Calculated properties

gallium oxide (No. 62), on the lattice of Sc2O3 / DFT (r2SCAN) (remark: without LO-TO splitting) / highest Γ-point phonon frequency 816 cm-1; vs lab value: Ga2O3 (C2/m): highest zone-centre phonon = 767 cm⁻¹ (at room temperature, by Raman scattering, on a single crystal)
BaSrAsBr (No. 160) / DFT (r2SCAN) (remark: without LO-TO splitting) / highest Γ-point phonon frequency 162 cm-1
RhCuAg4 (No. 47) / DFT (r2SCAN) (remark: without LO-TO splitting) / highest Γ-point phonon frequency 193 cm-1
AuIn3As2Te2 (No. 115) / BEEF-vdW (remark: without LO-TO splitting) / highest Γ-point phonon frequency 193 cm-1
B7P2As3Sb2 (No. 160), +3.6% biaxial strain in the (11-20) plane, other dimensions held / DFT (PBEsol) (remark: without LO-TO splitting) / highest Γ-point phonon frequency 703 cm-1
Ba2LuPO6 (No. 225), on the lattice of Ba2LuSbO6 / DFT (PBEsol) (remark: without LO-TO splitting) / highest Γ-point phonon frequency 596 cm-1
WNb2Si2 (No. 127) / PET-MAD-S 1.6 (machine-learned potential) (remark: without LO-TO splitting) / highest Γ-point phonon frequency 431 cm-1
MnAu2Ga (No. 225), on the lattice of MnCu2Ga / DFT (r2SCAN) (remark: without LO-TO splitting) / highest Γ-point phonon frequency 278 cm-1
Sc2PBi (No. 194), at 1.5 GPa / hybrid DFT (HSE06) (remark: without LO-TO splitting) / highest Γ-point phonon frequency 299 cm-1
MgRh5 (No. 155), at 12 GPa / DFT (r2SCAN) (remark: without LO-TO splitting) / highest Γ-point phonon frequency 356 cm-1
In5P4Sb (I-4m2) / GFN1-xTB (tight binding) (remark: without LO-TO splitting) / highest Γ-point phonon frequency 344 cm-1
TiPt2In (No. 225) / DFT (r2SCAN) (remark: without LO-TO splitting) / highest Γ-point phonon frequency 183 cm-1
Ga7N2P4As (R3m) / MACE-MPA-0 (machine-learned potential) (remark: without LO-TO splitting) / highest Γ-point phonon frequency 524 cm-1
sulfur (No. 63) / r²SCAN+D3(BJ) (remark: without LO-TO splitting) / highest Γ-point phonon frequency 747 cm-1; vs lab value: S (Fddd): highest zone-centre phonon = 477 cm⁻¹ (the highest of the modes with A_g symmetry, below 20 K, by vibrational spectroscopy)
Ga5PAs4 (I-4m2), +1.6% biaxial strain in the (001) plane, other dimensions held / PET-MAD-S 1.6 (machine-learned potential) (remark: without LO-TO splitting) / highest Γ-point phonon frequency 337 cm-1
SiGeO4 (No. 1) / rigid-ion Morse (force field) (remark: doubtful; without LO-TO splitting) / highest Γ-point phonon frequency 1077 cm-1
Ta4N3 (I4/mmm) / PET-OMat-S (machine-learned potential) (remark: without LO-TO splitting) / highest Γ-point phonon frequency 625 cm-1
In3AlP3As (R3m) / DFT (r2SCAN) (remark: without LO-TO splitting) / highest Γ-point phonon frequency 389 cm-1
NaAlSe2 (No. 15), +1.6% biaxial strain in the (001) plane / DFT (r2SCAN) (remark: without LO-TO splitting) / highest Γ-point phonon frequency 425 cm-1
Hf3Te2 (No. 139) / rev-vdW-DF2 (remark: without LO-TO splitting) / highest Γ-point phonon frequency 160 cm-1
BaMgPd2Zn2 (No. 164) / PET-OMAD-S (machine-learned potential) (remark: without LO-TO splitting) / highest Γ-point phonon frequency 241 cm-1
KIrO2 (No. 194) / PET-OMAD-S (machine-learned potential) (remark: without LO-TO splitting) / highest Γ-point phonon frequency 531 cm-1
Co4HfNbSi4 (No. 65) / hybrid DFT (HSE06) (remark: without LO-TO splitting) / highest Γ-point phonon frequency 543 cm-1
Mn2Co3Al (Cmmm) / DFT (PBEsol) (remark: without LO-TO splitting) / highest Γ-point phonon frequency 383 cm-1
ScAl5N6 (P3m1), -1.5% biaxial strain in the (0001) plane / DFT (PBEsol) (remark: without LO-TO splitting) / highest Γ-point phonon frequency 845 cm-1
copper(I) telluride (No. 194) / DFT (PBEsol) (remark: without LO-TO splitting) / highest Γ-point phonon frequency 221 cm-1
TiRu2RhAl2 (No. 65), +2.4% uniaxial strain along [010], other dimensions held / MACE-MPA-0 (machine-learned potential) (remark: without LO-TO splitting) / highest Γ-point phonon frequency 300 cm-1
tin disulfide (No. 4) / SevenNet-0 (machine-learned potential) (remark: without LO-TO splitting) / highest Γ-point phonon frequency 348 cm-1; vs lab value: SnS2 (P-3m1): highest zone-centre phonon = 339 cm⁻¹ (single crystal, room-temperature far-infrared reflectivity)
YRu2Sb2 (I4/mmm) / PET-OMat-S (machine-learned potential) (remark: without LO-TO splitting) / highest Γ-point phonon frequency 253 cm-1
RbNaPdC2 (No. 156) / PET-OMAD-S (machine-learned potential) (remark: without LO-TO splitting) / highest Γ-point phonon frequency 1824 cm-1
CoPtCu10 (No. 12) / MACE-MPA-0 (machine-learned potential) (remark: without LO-TO splitting) / highest Γ-point phonon frequency 240 cm-1
AgBiF4 (No. 141), +2.4% biaxial strain in the (001) plane, other dimensions held / DFT (r2SCAN) (remark: without LO-TO splitting) / highest Γ-point phonon frequency 402 cm-1